Calculated properties

r2SCAN+U predicts that Ta2V4O9 (R-3) has a V/N of 10.9 Å3/atom.

r2SCAN+U predicts that CuCo3O4 (copper cobalt oxide) (I4/mcm, tetragonal) has a V/N of 9.7 Å3/atom.

r2SCAN gives Nb6V3O11 (niobium vanadium oxide) (P-3m1, trigonal) a V/N of 11.4 Å3/atom.

PBEsol gives PbSc3Te6 (lead scandium telluride) (C2/m, monoclinic) a V/N of 31.9 Å3/atom.

r2SCAN gives the Ac-Cu-Bi compound Ac3Cu3Bi4 (I-43d, cubic) a V/N of 27.6 Å3/atom.

r2SCAN gives Ag6Sn7Ge3P12 (R3, rhombohedral) a V/N of 22.1 Å3/atom.

PBEsol predicts that Zr6MnCo12ZnAl6 (R-3) has a V/N of 13.8 Å3/atom.

PBEsol predicts that Ca2Re8BeB7 (P1) has a V/N of 12.8 Å3/atom.

r2SCAN predicts that GeSi2O6 (C2/c, monoclinic) has a V/N of 12.8 Å3/atom.

r2SCAN+rVV10 predicts that Ga2S3 (gallium(III) sulfide) (Imm2, orthorhombic) has a V/N of 21.4 Å3/atom. Experimentally, Ga2S3 (Cc) has a volume of 21.34 Å³/atom (294 K, diffraction).

rev-vdW-DF2 gives GeSiBr (P-3m1, trigonal) a V/N of 26.1 Å3/atom.

r2SCAN predicts that Ag (silver) (Pnnm, orthorhombic) has a V/N of 17.4 Å3/atom. Experimentally, Ag (Fm-3m) has a volume of 16.87 Å³/atom (diffraction).